antiperovskite Sr3PbO in No. 221, +1% biaxial strain in the (110) plane / vdW-DF2 / mean atomic volume 29.9 A^3/atom [expt.: unstrained Sr3PbO (Pm-3m): volume 27.32 Å³/atom (diffraction)]
In2GaSb3 in P3m1 / PET-OMat-S (machine-learned potential) / mean atomic volume 34.4 A^3/atom